Crystal & Symmetry & Method & Remark & Highest optical phonon frequency at Γ [cm^-1] & experiment \\
\hline
trigonal Se & P3221 & GGA-PBE & without LO-TO splitting & 226 & highest zone-centre phonon 233 cm⁻¹ (trigonal, vibrational spectroscopy) \\